Calculations on ordered PtGe₀.₂₅Si₀.₇₅ (space group Pm, no. 6) (-0.8% strain applied along the [010] axis) with DFT (PBE) yield a V/N of 15.7 Å^3/atom.
With PET-OMAD-S (machine-learned potential), we obtain for In₂Al₃NAs₄ (space group R3m, no. 160) a V/N of 22.2 Å^3/atom.
Calculations on ordered ZnTe₀.₇₅S₀.₂₅ (space group P-43m, no. 215) with PET-OMAD-S (machine-learned potential) yield a V/N of 25.6 Å^3/atom.
As measured, CuAlCl4 (Pna21) has a volume of 25.06 Å³/atom (293 K, diffraction). With MACE-MPA-0+D3(BJ) (machine-learned potential), we obtain for α-CuAlCl₄ a V/N of 24.2 Å^3/atom.
With GFN1-xTB (tight binding), we obtain for Al4P2AsSb (space group P-42m) a V/N of 22.2 Å^3/atom.
With PBE+D3(BJ), we obtain for SnSbBr (space group P3m1, no. 156) a V/N of 31.2 Å^3/atom.
With DFT (PBEsol), we obtain for CaMgHfGe2 (space group Cmmm) (-1% biaxial strain in the (001) plane) a V/N of 20.0 Å^3/atom.
In experiments on Mg2Sn (Fm-3m), the volume is 25.73 Å³/atom (diffraction). With AM05, we obtain for cubic Mg₂Sn a V/N of 25.9 Å^3/atom.
In the lab, CsPbI3 (Pnma) shows a volume of 44.51 Å³/atom (295 K, diffraction). Calculations on cubic CsPbI₃ with PET-MAD-S 1.6+D3(BJ) (machine-learned potential) yield a V/N of 50.0 Å^3/atom.
With DFT (PBE), we obtain for MgGeN2 (space group R-3m) (-1.6% uniaxial strain along [0001]) a V/N of 9.6 Å^3/atom.
With DFT (PBE), we obtain for CoNiGeSi (space group P2₁, no. 4) (-1% equibiaxial strain in (001)) a V/N of 11.9 Å^3/atom.
With SevenNet-0 (machine-learned potential), we obtain for MnPtCuNi₅ (space group Pmmm, no. 47) a V/N of 11.8 Å^3/atom.
Calculations on PdCo₂Si₆ (space group P-3m1, no. 164) with DFT (LDA) yield a V/N of 13.3 Å^3/atom.
In experiments on SiC (R3m), the volume is 10.36 Å³/atom (diffraction). With vdW-DF-cx, we obtain for SiC (space group P3m1) a V/N of 10.7 Å^3/atom.
In experiments on Tl2As2SnS6 (P-3), the volume is 25.17 Å³/atom (diffraction). With DFT (PBEsol), we obtain for Tl2As2SnS6 (space group P-3) a V/N of 24.9 Å^3/atom.
With MACE-MPA-0 (machine-learned potential), we obtain for MnFePt₂Ni₄ (space group C2/m, no. 12) (+1.5% strain applied along the [001] axis) a V/N of 12.8 Å^3/atom.
With DFT (PBE), we obtain for rocksalt SrTe (-0.8% equibiaxial strain in (001)) a V/N of 37.2 Å^3/atom.
With MACE-MPA-0 (machine-learned potential), we obtain for WMoB4 (space group P-3m1) (-1.2% biaxial strain in the (0001) plane) a V/N of 9.2 Å^3/atom.
With rev-vdW-DF2, we obtain for GeC (space group P6₃/mmc, no. 194) (initial structure: NiAs type) a V/N of 10.7 Å^3/atom.
Calculations on WMoS4 (space group P-6m2) with GFN1-xTB (tight binding) (remark: doubtful: it relaxed to a cell whose proportions differ from the given one's by over 8%) yield a V/N of 17.3 Å^3/atom.
With DFT (PBEsol), we obtain for Ag₆ZnSn (space group Pmm2, no. 25) (external pressure of 2.5 GPa) a V/N of 16.7 Å^3/atom.
Experiment gives YB2 (P6/mmm) a volume of 12.12 Å³/atom (diffraction). With DFT (LDA), we obtain for AlB2-type YB₂ a V/N of 11.6 Å^3/atom.
Calculations on Sc₂Ge₂Te₅ (space group P-3m1, no. 164) with DFT (LDA) yield a V/N of 27.1 Å^3/atom.
Calculations on Te₂MoO₉ (space group P-3m1, no. 164) with PET-OMAD-S (machine-learned potential) yield a V/N of 14.4 Å^3/atom.